DFT results

Compound; Symmetry; System; Functional; Calculated band gap [eV]; measured
Ca5PdAg4; P4/mmm; (110) surface, 10.2 Å film; r2SCAN meta-GGA; 0.00; -
FePd6Zn5; C2/m; -; r2SCAN+rVV10; 0.00; -
PbZnSe2; P6_3mc, #186; 2D sheet, 1L; HSE06 hybrid DFT; 1.09; -
SrNiSi(110) surface; P2_13, #198; 8.8 Å thick film; HSEsol; 0.00; -
Sc3ZnAl3Si2; P-62m; (10-10) surface, 17.4 Å film; WC; 0.00; -
Sr2PdIn2(010) surface; C2/m, #12; 8.8 Å thick film; DFT (PBEsol); 0.00; -
Mg2Al2S2Se3; P-3m1; sheet, 1 layer; HSE06+D3; 2.52; -
Sc2CoAs(010) surface; Amm2, #38; 10.7 Å thick film; PBEsol+DMFT; 0.00; -
Y2ScGaN4; C2/m, #12; -; HISS+SOC; 2.17; -
InGa2P3; C2; (100) surface, 17.7 Å film; HSE06 hybrid DFT; 1.85; -
In3GaPAs3(010) surface; Cm, #8; 6.3 Å thick film; r2SCAN meta-GGA; 0.74; -
Hf2RuAl3; P63/mmc; (10-10) surface, 13.6 Å film; BEEF-vdW; 0.00; -
TiCo; -; slab model of the (001) surface, about 8 Å thick, with iridium in place of the outermost cobalt; r2SCAN meta-GGA; 0.00; -
TaWIr3Co3; Amm2; -; HSE12; 0.00; -
Zr5MoRh4; P4/mmm, #123; -; r2SCAN+SOC; 0.00; -
Ba8La(100) surface; I4/mmm, #139; 6.3 Å thick film; r2SCAN meta-GGA; 0.00; -
SnAs; -; slab model of the (100) surface, film thickness ~8 Å; HSE06 hybrid DFT; 0.00; -
Sc6GeSe2S3(010) surface; C2/m, #12; 11.2 Å thick film; r2SCAN meta-GGA; 0.00; -
Zr3RhN; -; slab model of the (110) surface, thickness: approx. 9 Å, indexing: ordered cell, substitution: Hf for outermost Zr; r2SCAN meta-GGA; 0.00; -
ZrPd2Sb(10-10) surface; P6_3/mmc, #194; 11.5 Å thick film; HSE03; 0.00; -
Y3BiC6N12; R3, #146; -; HSE06 hybrid DFT; 4.38; -
CuBC4N4; P-43m, #215; -; evGW0@PBEsol; 5.76; -
LaVO4; I4_1/a, #88; -; HSE06 hybrid DFT; 4.79; LaVO4 (monoclinic monazite, P21/c): band gap = 3.5 eV (powder)
Sr2Pd2Ga; Immm, #71; -; HSE06 hybrid DFT; 0.00; -